| Crystal | Symmetry | Case | Theory | Remark | Result | lab value |
|---|---|---|---|---|---|---|
| Ni25 Si9 | P-3 | hydrogen in an interstitial position (Hᵢ) | r2SCAN | - | binding energy of one added H atom -0.14 eV; volume that one added H atom takes up 2.0 Å³; change of the cell's net moment with one H atom added 0.00 μB | - |
| Os1 Te3 Zr5 | C2/m | - | r2SCAN | - | formation energy -0.8 eV per atom | - |
| C1 Hf2 Tl2 | P6₃/mmc | - | r2SCAN | - | volume 20 Å³ per atom | - |
| Ca2La2NiO7 | Pc | - | HSEsol | - | calculated band gap 3.1 eV | - |
| PbSiO4 | I41/amd | (332) surface | r2SCAN | - | surface energy 0.9 J/m² | - |
| In2 N9 Zr8 | R-3m | - | PBEsol | - | formation energy -1.6 eV per atom | - |
| O32 Pt1 Ti15 | C2 | - | r2SCAN | - | density 4.80 g/cm³; energy above competing phases 13 meV/atom; cohesive energy 6.62 eV/atom | - |
| (021) scandium digermanide surface | Cmcm | - | LDA | - | work function 4.8 eV | - |
| cobalt orthotellurate | R3 | - | r2SCAN+U+rVV10 | - | volume 11 Å³ per atom | Co3TeO6 (C2/c): volume = 11.28 Å³/atom (292 K, diffraction) |
| Cr1 Mn2 O6 Sb1 | R32 | - | r2SCAN+U | - | bulk modulus 173 GPa | - |
| (010) Ge1 Hg10 S8 Se4 Tc1 surface | P1 | - | r2SCAN+rVV10 | may be polar | surface energy 0.2 J/m² | - |
| Ba1 Hf6 N8 | P2/m | - | r2SCAN+rVV10 | - | mean surface energy of the equilibrium shape 1.21 J/m²; share of the equilibrium shape on its main form of face 53 %; flatness of the equilibrium shape 2.54; elongation of the equilibrium shape 1.01; sphericity of the equilibrium shape 0.77; formation energy of a 5 nm particle -1.694 eV per atom | - |